DFT results

- orthorhombic Co₃KSe₃ in Immm, no. 71: r2SCAN meta-GGA mean atomic volume 22.1 A^3/atom
- hexagonal Pt₇Y₆As₅ in P6̄2m, no. 189: r2SCAN meta-GGA mean atomic volume 20.3 A^3/atom
- tetragonal CoTi₂ in I4/mmm, no. 139: DFT (PBE) mean atomic volume 14.4 A^3/atom [measured: CoTi2 (Fd-3m): volume 12.70 Å³/atom (diffraction)]
- monoclinic RuLi₄O₄ in C2/m, no. 12: r2SCAN meta-GGA mean atomic volume 10.2 A^3/atom
- orthorhombic ThMgSe₃ in Pnma, no. 62: r2SCAN+rVV10 mean atomic volume 24.3 A^3/atom
- orthorhombic CoNa₂O₃ in Cmc2₁, no. 36: r2SCAN+U+rVV10 mean atomic volume 13.8 A^3/atom
- trigonal CrNaTe₂ in P3̄m1, no. 164: r2SCAN meta-GGA mean atomic volume 26.4 A^3/atom
- tetragonal Cr₈Fe₃S₁₆ in I4̄2d, no. 122: r2SCAN meta-GGA mean atomic volume 18.1 A^3/atom